DFT results

Ba4H4At3Cl (I4mm, #107) by GGA-PBEsol → static relative permittivity 10
WAl intermetallic (Pmma, #51) by PET-OMAD-S (machine-learned potential) → ΔHf 0.0 eV per atom
CdI2-type HfS2, -4.5% uniaxial strain along [11-20] by r2SCAN+D3(BJ) (remark: without LO-TO splitting) → highest-frequency Γ mode without LO–TO splitting 350 cm^-1 [experiment: unstrained HfS2 (1T, P-3m1): highest zone-centre phonon 340.2 cm⁻¹ (300 K, Raman scattering)]
WCu2 intermetallic (I4/mmm, #139), on the lattice of TaCu2 by HSE → lowest optical-branch frequency at the BZ center (negative for an imaginary mode) 131.3 cm^-1
KClF2 (R-3m, #166) by r²SCAN (remark: without LO-TO splitting) → highest-frequency Γ mode without LO–TO splitting 461 cm^-1
Sr2CaRuO6 (strontium calcium ruthenium oxide) (I4/m, #87) by r²SCAN → a-axis length 5.679 Å, unit-cell edge length c 8.399 Å, mass density 5.056 g/cm³, average nearest-neighbor distance ⟨dNN⟩ 2.079 Å
ReO3-type CaZrF6, +1.6% biaxial strain in the (001) plane by r²SCAN → lowest optical-branch frequency at the BZ center (negative for an imaginary mode) 45.97 cm^-1, one-third of the trace of the high-frequency dielectric tensor 1.880, orientationally averaged refractive index in the long-wavelength limit 1.371, linear birefringence (e-ray index minus o-ray index) 0.000
Rb4Au4Se2TeS (Imm2, #44) by HSE → mean bond length at the S site for 2-fold coordination 2.317 Å
GaAlSe3 (gallium aluminum selenide) (R3c, #161) by LDA → ΔHf -0.6 eV per atom
Cd2HgS2Te (Imm2, #44), -1.5% biaxial strain in the (010) plane by HSE → theoretical band gap 0.8 eV
Pt3Ni2 intermetallic (C2/m, #12) by HISS → N(E) within ~0.2 eV of EF 0.290 states/eV per atom, spin polarization ratio near the Fermi energy -8.91 %, maximum atom-resolved spin moment 1.436 μB
Be2ZnCdTe4 (beryllium zinc cadmium telluride) (Pc, #7) by HSE → theoretical band gap 2.7 eV
Sc2YGaN4 (scandium yttrium gallium nitride) (R3m, #160) by GGA-PBEsol → ΔHf -1.5 eV per atom
PtCuGa intermetallic (P6_3/mmc, #194) by MACE-MPA-0 (machine-learned potential) (remark: without LO-TO splitting) → highest-frequency Γ mode without LO–TO splitting 240 cm^-1
LuCuO2 (P63/mmc) by GGA-PBEsol → bulk elastic modulus 134 GPa
rhombohedral LaFeO3, -2% uniaxial strain along [0001] by r²SCAN → a-axis length 5.636 Å, unit-cell edge length c 13.17 Å, mass density 6.675 g/cm³, average nearest-neighbor distance ⟨dNN⟩ 2.085 Å, distance from iron to the closest atom in its first coordination shell 2.006 Å, longest Fe bond length in the first coordination shell 2.006 Å [experiment: unstrained LaFeO3 (perovskite, Pnma): density 6.631 g/cm³ (from unit-cell volume)]
V2Ru3Zn intermetallic (P4/mmm, #123), -2.4% uniaxial strain along [001] by HSE12 → V/N 13 Å³/atom
NaCuC2 (sodium copper carbide) (P4/mmm, #123), +1% uniaxial strain along [100] by r²SCAN → lowest optical-branch frequency at the BZ center (negative for an imaginary mode) 98.38 cm^-1
NiAg3In2 intermetallic (Pm, #6), on the lattice of AuAg3In2 by PBEsol+DMFT → highest long-lived on-site d-electron moment in the paramagnetic (PM) phase 0.101 μB, max. d-shell μ_inst 0.942 μB, m*/m_band 1.241
InTe-II by HSE03 → theoretical band gap 0.0 eV [experiment: InTe (I4/mcm): band gap 0.22 eV (polycrystal, optical absorption)]
NiAuBi3 intermetallic (P2_1/m, #11) by HSE → theoretical band gap 0.0 eV
Fr2K6Te3Se (Fmm2, #42) by GGA-PBEsol → lowest optical-branch frequency at the BZ center (negative for an imaginary mode) 26.43 cm^-1, one-third of the trace of the high-frequency dielectric tensor 3.688, orientationally averaged refractive index in the long-wavelength limit 1.920
ordered In0.2Ga0.8Sb (I-4m2, #119) by PET-OMat-S+D3(BJ) (machine-learned potential) → lowest optical-branch frequency at the BZ center (negative for an imaginary mode) 35.77 cm^-1, average κL at room temperature 10.37 W/mK, lattice thermal conductivity κ⊥ (normal to c) at room temperature 11.82 W/mK, average lattice thermal conductivity of the isotopically pure crystal at room temperature 10.48 W/mK [experiment: In0.2Ga0.8Sb (alloy, F-43m): thermal conductivity 0.068 W/(cm K) (polycrystal, 300 K)]
Sc2CoIn intermetallic (Cmmm, #65) by HSE (remark: doubtful: it relaxed to a cell whose proportions differ from the given one's by over 8%) → theoretical band gap 0.0 eV